Simulation summary

## SrCaRu2O6 (P4/mmm)
vdW-DF-cx results
total magnetic moment per atom: 0.27 μB/atom

## NbBiTe4 (Imma), -1% biaxial strain in the (010) plane
DFT-r2SCAN results
unit-cell edge length a: 7.592 angstrom
lattice constant b: 9.009 angstrom
cell parameter along the c axis: 12.07 angstrom
theoretical density: 6.535 g cm⁻³
average nearest-neighbor distance ⟨dNN⟩: 2.859 angstrom
shortest Te–neighbor distance in the first coordination shell: 2.811 angstrom

## HfAl2SrO6 (R32)
vdW-DF-C09 results
remark: doubtful: it includes the strain energy of another functional's geometry
enthalpy of formation: -3.43 eV atom⁻¹

## Co3PtGe2Si2 (Pm), at 6 GPa
DFT-PBEsol results
remark: doubtful: the average over energy may be far from the value at the Fermi level itself, and can even change the other way
mean density of states in a window of roughly ±0.2 eV centred on EF: 0.379 states/eV per atom

## CaCl2 (Fm-3m)
GLLB-SC results
calculated VBM–CBM gap: 8.46 eV
observed: CaCl2 (Pnnm): band gap 10.5 eV (single crystal, XPS and quantum yield)

## marcasite iron disulphide (Pnnm), +0.8% uniaxial strain along [001]
DFT-PBE results
strain energy Es: 0.646 meV atom⁻¹
tension-positive uniaxial stress: 2.055 GPa

## zinc-blende SiGe
GW (G0W0@PBE) results
calculated lowest direct bandgap: 2.201 eV

## Cu2SSe (P-6m2)
MACE-MPA-0 (machine-learned potential) results
remark: doubtful: it relaxed to a cell whose proportions differ from the given one's by over 8%
volume per atom: 16.0 Å³ per atom

## Ni2FeCr (Pmmm), -1.6% biaxial strain in the (001) plane
DFT-PBE results
calculated VBM–CBM gap: 0.00 eV

## zirconium orthosilicate (Cmmm)
mBJ results
calculated VBM–CBM gap: 2.70 eV
observed: ZrSiO4 (I41/amd): band gap 7.1 eV (estimate from synchrotron-excited luminescence spectra)

## WSi2 (Fm-3m)
DFT-PBEsol results
theoretical density: 7.989 g cm⁻³
average nearest-neighbor distance ⟨dNN⟩: 2.530 angstrom
unit-cell edge length a: 5.844 angstrom
smallest separation between any tungsten atom and another atom: 2.530 angstrom
observed: WSi2 (MoSi2 type (C11b), I4/mmm): density 9.75 g/cm³ (X-ray density)

## CuPt-ordered AlGaAs2, +0.75% uniaxial strain along [0001]
DFT-r2SCAN results
lowest q = 0 optical phonon frequency ν_opt (minus sign if imaginary): 70.50 1/cm